Computed values

RPBE run on BN (F4̄3m), +2% (001) biaxial strain finished: conduction-band effective mass = 0.40 m0
MACE-MPA-0 (machine-learned potential) run on RuRhAgCu (F4̄3m) finished: lowest optical-branch frequency at the BZ center (negative for an imaginary mode) = 104.8 cm^-1
GGA-PBEsol run on AlAs, -2% strain applied along the [111] axis finished: lowest optical-branch frequency at the BZ center (negative for an imaginary mode) = 356.4 cm^-1, orientation-averaged phonon thermal conductivity at 300 K = 73.35 W/(m K), lattice thermal conductivity κ_⊥ (normal to c) at 300 K = 74.56 W/(m K), lattice thermal conductivity parallel to c (300 K) = 70.94 W/(m K), κ_l,avg (300 K, no isotope scattering) = 73.35 W/(m K); vs experiment: unstrained AlAs (F-43m): thermal conductivity = 91 W/(m K) (300 K, handbook value), thermal conductivity = 84 W/(m K) (bulk, approximate value); unstrained AlAs (sphalerite, F-43m): thermal conductivity = 84 W/(m K) (300 K)
LDA run on Ba (Im3̄m), 3 GPa finished: mean atomic volume = 41.5 Å³/atom; vs experiment: Ba (Im-3m) at ambient pressure: volume = 62.50 Å³/atom (5 K, diffraction)
PET-OMat-S (machine-learned potential) run on body-centered cubic Sn finished: mean atomic volume = 27.7 Å³/atom; vs experiment: Sn (I41/amd): volume = 27.06 Å³/atom (298 K, diffraction)
CHGNet 0.3.0 (machine-learned potential) run on fluorite-type NiSi₂, 20 GPa finished: mean atomic volume = 11.9 Å³/atom; vs experiment: NiSi2 (Fm-3m) at ambient pressure: volume = 13.17 Å³/atom (diffraction)
MACE-MPA-0 (machine-learned potential) run on Pt₂Al₃ (P3̄m1), +1.5% (0001) biaxial strain finished: mean atomic volume = 16.5 Å³/atom
r²SCAN run on Hf₂TaC₃ (P3̄m1) finished: ΔH_f = -1.04 eV per atom
HSE06@PBE run on AlBNP (P3m1), +2.4% (0001) biaxial strain finished: calculated band gap = 2.03 eV
r²SCAN run on stishovite (SiO₂) (P4₂/mnm) finished: unit-cell edge length a = 4.183 Å, lattice parameter c = 2.673 Å, ρ = 4.266 g/cm³, mean NN distance = 1.762 Å, average distance between Si and its 6 nearest neighbours = 1.778 Å; vs experiment: a = 4.18 Å (stishovite, 296 K, X-ray diffraction), density = 4.3 g/cm³ (stishovite, approximate value)
MACE-MPA-0 (machine-learned potential) run on Ti₂CO (R3̄m) finished: mean atomic volume = 10.1 Å³/atom
GW (G0W0 from PBE) run on Mg₃HgSe₄ (P4̄3m) finished: calculated band gap = 2.36 eV